Simulation summary

| compound | space group | system | theory | remark | theoretical lowest direct band-gap energy E_dir [eV] | observed |
|---|---|---|---|---|---|---|
| orthorhombic Ba₃O₉PbSnZr | Amm2 | - | TPSS | - | 1.183 | - |
| monoclinic As₂Sb₂SeTe₅ | Pm | - | HSE06@PBE | - | 0.669 | - |
| Al2PAs | P3m1 | - | GW (G₀W₀@LDA) | - | 2.437 | - |
| hexagonal C₇PbSi₄ | P6̄ | at 3 gigapascals | GW (G₀W₀@PBE) | - | 0.426 | - |
| monoclinic Ge₆Si₅Sn | Pm | uniaxial strain ε = -0.8% along [100] | HSE06@PBE | - | 0.842 | - |
| Ba3MgP2O | P4/mmm | - | PBE0 | - | 1.966 | - |
| trigonal GeS₃SeSn | P3m1 | (0001) plane strained biaxially by -3% | HSE06 | doubtful: the step to a band edge, which was taken from another method's bands, may not hold here | 1.249 | - |
| cubic GeI₄ | P4̄3m | cell parameters taken from SnI₄ | HSE06 | - | 2.094 | - |
| monoclinic ordered Sn₀.₁Si₀.₄Ge₀.₅ | Cm | (010) plane strained biaxially by +1.2% | GFN1-xTB (tight binding) | - | 0.621 | - |
| tetragonal CdMg₂O₄Zn | P4mm | - | HSE06@PBE | - | 3.699 | - |
| M'-YTaO4 | P2/c | -1% biaxial strain in the (100) plane | HSE06@PBE | - | 6.362 | unstrained YTaO4 (C2/c): band gap 5.0 eV (transmittance) |
| Cs4HfTiCl12 | R-3m | - | HSEsol | - | 3.701 | - |
| tetragonal LaLiO₆Ti₂ | I4̄2m | at 9 gigapascals | mBJ | - | 3.154 | - |
| monoclinic I₂LiNaO₆ | Pc | - | HSE06 | - | 3.448 | - |
| Al2AsSb | R3m | -0.8% biaxial strain in the (0001) plane | r2SCAN | - | 0.831 | - |
| KSbO3 | R-3 | - | LDA | - | 2.619 | - |
| t-O₂Zr | - | - | LDA | - | 4.029 | O2Zr (tetragonal, P42/nmc): smallest direct gap 5.87 eV (film, nanostructure, 5 nm layers in Al2O3 nanolaminate, Al2O3 absorption subtracted, optical transmission and reflection) |
| HfO₂ | - | 2D sheet, ε_biax = +1.2% in plane | HSEsol | - | 6.653 | - |
| monoclinic AgLaSeTe | P2₁/c | - | PBE0@PBE | - | 2.039 | - |
| Ruddlesden-Popper Ba₂O₄Zr | - | - | HSE06 | - | 4.807 | - |
| monoclinic Mo₄S₃Se₂Te₃ | Pm | +3% equibiaxial strain in (001), other strain components zero | LDA | - | 0.929 | - |
| trigonal Na₂OSe | P31m | - | HSE06@PBE | - | 2.396 | - |
| orthorhombic NbO₁₀Ta₂V | Amm2 | - | MS2 | - | 2.099 | - |
| spinel MgS₄Sc₂ | - | cell parameters taken from MgIn₂S₄ | HSE03 | - | 2.445 | unstrained MgS4Sc2 (Fd-3m): band gap 3.0 eV (powder, 300 K, optical) |
| Zn2SnGeN4 | Pc | -1.5% biaxial strain in the (010) plane | HSE03 | - | 1.754 | - |
| cubic BaLaLiO₆Te | F4̄3m | - | PBE | - | 3.061 | - |
| rhombohedral GaS | R3̄m | (0001) plane strained biaxially by +1.2% | r2SCANh | - | 2.102 | GaS (3-layer polytype, R-3m): band gap 2.55 eV (film, room-temperature photoluminescence) |
| ZnHgS2 | P-4m2 | - | GW (G₀W₀@PBE) | - | 1.145 | - |
| HfSe₂ | - | 2D sheet | PBE | - | 1.281 | - |
| Pb3SnTi2O9 | Cmmm | at 1.5 GPa | PBEsol | - | 2.362 | - |
| tetragonal BaO₆SrZr₂ | P4/mmm | (001) plane strained biaxially by +3.6% | B3LYP | - | 5.026 | - |
| HfGeO4 | Cmmm | - | LDA | - | 1.633 | - |